Computed values

[r²SCAN] ordered UMo0.5W0.5B4 (No. 38): near-Fermi-level density of states (DOS, window half-width ≈ 0.4 eV) = 0.495 states/eV per atom
[GGA-PBEsol] SrY3In4 (P4/mmm), neutral Sr vacancy, 32-atom cell, from the pure elements: E_f = 1.4 eV
[MS-B86bl] Sc3Ru2Au (No. 123): calculated E_g = 0.0 eV
[r2SCAN+SOC] In5AlAs4Sb2 (No. 156), Pb-on-In substitution (site 2 of 5), substituted fraction x = 1/15 (remark: doubtful: it includes the strain energy of another functional's geometry): substitution energy = 1.4 eV
[GGA-PBEsol] Ca5In2 (No. 15), Zn-on-In substitution, substituted fraction x = 1/8: substitution energy = 1.1 eV
[r²SCAN] KSn2Se4 (No. 1), Te-on-Se substitution (site 2 of 5), substituted fraction x = 1/16: calculated largest gap near E_F = 1.530 eV, calculated energy gap between occupied and unoccupied states = 1.530 eV
[TASK] HfSn3O8 (P2), F substituting for O (site 4 of 4), 1 in 16: calculated largest gap near E_F = 3.364 eV, calculated energy gap between occupied and unoccupied states = 0.000 eV
[r²SCAN] Mg3BN3(110) slab (No. 123), 8.7 Å thick layer: surface energy = 0.8 J/m2
[mBJ] SrB2S4 (No. 10), As-on-S substitution (site 1 of 2), substituted fraction x = 1/16: total spin magnetic moment of the cell = 1 μB, largest single-site spin moment (m_max) = 0.403 μB
[GGA-PBEsol] GaP(100) slab (No. 136), 13.3 Å thick layer: IP = 5.4 eV [measured: GaP (F-43m): ionisation energy = 5.65 eV ((100) face, cleaned and annealed surface, UV photoemission)]
[PET-MAD-S 1.6 (machine-learned potential)] In4AlGaF12 (No. 12): heat of formation = -2.7 eV/atom
[r²SCAN] Ca2Rh3AlSi4 (No. 115), neutral Si-site vacancy (site 2 of 3), 30 atoms per supercell: near-Fermi-level density of states (DOS, window half-width ≈ 0.4 eV) = 0.482 states/eV per atom
[r²SCAN] Pt4AuZn10 (No. 12), neutral Au on the Pt site (site 1 of 2), 45 atoms per supercell: average outward displacement of the defect's nearest neighbors = 0.076 angstrom, largest displacement of a host atom = 0.084 angstrom
[HSE] CdVO3 (No. 62): volume = 14 Å³ per atom [measured: volume = 13.39 Å³/atom (diffraction)]
[GGA-PBEsol] Y4InSe3 (No. 139): near-Fermi-level density of states (DOS, window half-width ≈ 0.2 eV) = 0.294 states/eV per atom, polycrystalline shear modulus in the Voigt-Reuss-Hill approximation = 41.44 GPa, VRH-averaged elastic modulus E = 104.8 GPa, elastic modulus C11 = 183.6 GPa, elastic modulus C12 = 20.93 GPa, elastic modulus C13 = 18.27 GPa
[OFR2] La3PdAl3Si2 (No. 157), neutral Al on the Si site, vs. pure elements, 27 atoms/cell (remark: doubtful: it includes the strain energy of another functional's geometry): E_f = 0.6 eV
[PBEsol+SOC] h-TiAl2: near-Fermi-level density of states (DOS, window half-width ≈ 0.4 eV) = 0.486 states/eV per atom
[r²SCAN] Rh7Pt2 (P-31m), (0001) surface, 6.6 Å film: mean nearest-neighbour distance = 2.670 angstrom, slab thickness between the outermost nuclei = 4.349 angstrom, shortest interatomic distance d_min = 2.665 angstrom
[r²SCAN] Ta3Al2C (No. 213), Cd-on-Al substitution, substituted fraction x = 1/8: cell parameter a = 7.081 angstrom, average distance from the impurity site to the 12 nearest atoms = 2.905 angstrom, per-atom volume change ΔV/V_0 = 0.938 %
[PET-OMat-S (machine-learned potential)] Cs4PdPtNi2H12 (No. 12): volume = 17 Å³ per atom
[GGA-PBEsol] TeS (No. 1), P-on-S substitution (site 3 of 3), substituted fraction x = 1/12: cell parameter a = 4.044 angstrom, lattice parameter b = 4.150 angstrom, c lattice constant = 10.43 angstrom, average distance from the impurity site to its closest neighbour = 2.135 angstrom, per-atom volume change ΔV/V_0 = -2.178 %
[HSE] ZnAlAsS(11-20) slab (No. 160), 5.9 Å thick layer: calculated E_g = 1.9 eV
[GGA-PBEsol] Co3NiSiGe (No. 31): polycrystalline longitudinal sound velocity = 6.385 km/s, aggregate shear-wave velocity V_S = 3.324 km/s, Debye temperature Θ_D from the average sound velocity = 501.1 K
[r²SCAN] Na3Li3ZnNi2O6 (No. 157): density ρ = 3.870 g cm⁻³, mean nearest-neighbour distance = 2.023 angstrom, cell parameter a = 5.674 angstrom, c lattice constant = 5.672 angstrom, mean separation ⟨d⟩ between zinc and its 4 closest neighbors = 1.987 angstrom, mean separation ⟨d⟩ between nickel and its 4 closest neighbors = 1.971 angstrom